Calculated properties

At the PBEsol level, pyrite-type RuS2 (at p = 3 GPa) shows a V/N of 14 Å³/atom. As measured, RuS2 (Pa-3) at ambient pressure has a volume of 14.72 Å³/atom (diffraction).
At the PBEsol level, rhombohedral Sc2Ir3Ga (R-3m) shows a V/N of 16 Å³/atom.
According to PET-OMAD-S+D3(BJ) (machine-learned potential), rhombohedral Cu3NbSe3Te (R3m) has a stiffness matrix element C44 of 31.02 GPa, a Poisson's ratio (Hill) of 0.263, a vL (polycrystal) of 3.485 km s⁻¹, an aggregate shear-wave velocity VS of 1.978 km s⁻¹ and a θD from the mean sound velocity of 236.8 K.
At the r2SCAN level, tetragonal Pd7In (I4/mmm) (+1% uniaxial strain parallel to [100]) shows a V/N of 15 Å³/atom.
At the r2SCAN level, rhombohedral Au2In2BiSb (R3m) shows an enthalpy of formation of -0.1 eV per atom.
According to PBEsol, hexagonal perovskite CsMgCl3 has a lowest zone-center optical phonon frequency (negative if imaginary) of 33.40 1/cm, a lattice thermal conductivity (κxx + κyy + κzz)/3 at room temperature of 1.234 W m⁻¹ K⁻¹, a κph(300 K) perpendicular to the c axis of 0.361 W m⁻¹ K⁻¹, a phonon thermal conductivity along the c-axis at room temperature of 2.980 W m⁻¹ K⁻¹ and a κl,avg (300 K, no isotope scattering) of 1.271 W m⁻¹ K⁻¹.
According to r2SCAN, tetragonal CrCoPd2 (P4/mmm) (remark: doubtful) has a magnetization M of 1.4 μB/atom.
At the r2SCAN level, orthorhombic La4O4TeS (Cmmm) (+1.6% (100) biaxial strain, out-of-plane dimension fixed) shows a lowest zone-center optical phonon frequency (negative if imaginary) of 26.89 1/cm, a mean electronic dielectric constant ε∞ of 5.602 and a zero-frequency electronic refractive index (directional average) of 2.367.
At the PBEsol level, tetragonal CsRbGeCl4 (I4mm) shows an enthalpy of formation of -1.6 eV per atom.
According to r2SCAN, Pd2Al (Cmc21) (on the lattice of Au2Al) has a DOS within ~0.2 eV of EF of 0.343 states/eV per atom.
At the PBEsol level, CuAu-ordered CuGaS2 shows an enthalpy of formation of -0.6 eV per atom.
According to r2SCAN, RbAlBr5Cl (P1) has a largest normal-mode wavenumber at the simulation cell's Brillouin-zone center of 480.3 1/cm and a mixing enthalpy with respect to P1 RbAlBr6 and P1 RbAlCl6 of -22.86 meV per atom.
According to SOGGA11-X, monoclinic Co2SbAsS2 (P2_1) has a calculated electronic band gap of 3.3 eV.
At the r2SCAN level, orthorhombic NbVO5 (Pmn2_1) (under biaxial strain of +0.8% in the (001) plane) (remark: without LO-TO splitting) shows a highest Γ-point phonon frequency of 997 1/cm.
At the r2SCAN level, tetragonal ordered Ge0.75Si0.25 (P-4m2) (uniaxial [001] strain of +3%, laterally clamped) shows a ⟨dNN⟩ of 2.444 Å, a smallest first-neighbour distance of silicon of 2.434 Å and a maximum first-shell bond length around silicon of 2.434 Å.
According to PBEsol, orthorhombic ordered Hg0.5Mg0.5Se (Pmc2_1) (under biaxial strain of +3.6% in the (001) plane) has a V/N of 28 Å³/atom.